## NaFe4Sb12 (space group P2/m)
DFT-r2SCAN results
maximum local moment m_max: 2.50 μB
μ0M: 0.00 T
absolute spin polarisation at the Fermi level: 0.00 %
magnetic energy difference ΔE = E_other − EFM (lowest-energy other order): -59 meV per magnetic atom
lab value: NaFe4Sb12 (Im-3): ordered moment 0.25 μB (for Fe)

## Nb3S4 (space group Pnnm, no. 58)
r2SCAN+rVV10 results
maximum local moment m_max: 0.80 μB
μ0M: 0.00 T
absolute spin polarisation at the Fermi level: 0.00 %
magnetic energy difference ΔE = E_other − EFM (lowest-energy other order): -53 meV per magnetic atom

## CuFe2Zr (space group R3m, no. 160)
DFT-r2SCAN results
maximum local moment m_max: 3.03 μB
magnetic energy difference ΔE = E_other − EFM (lowest-energy other order): -10.9 meV per magnetic atom

## Cr5Ge (space group P4/mmm, no. 123)
DFT-r2SCAN results
maximum local moment m_max: 2.59 μB
μ0M: 0.30 T
absolute spin polarisation at the Fermi level: 75 %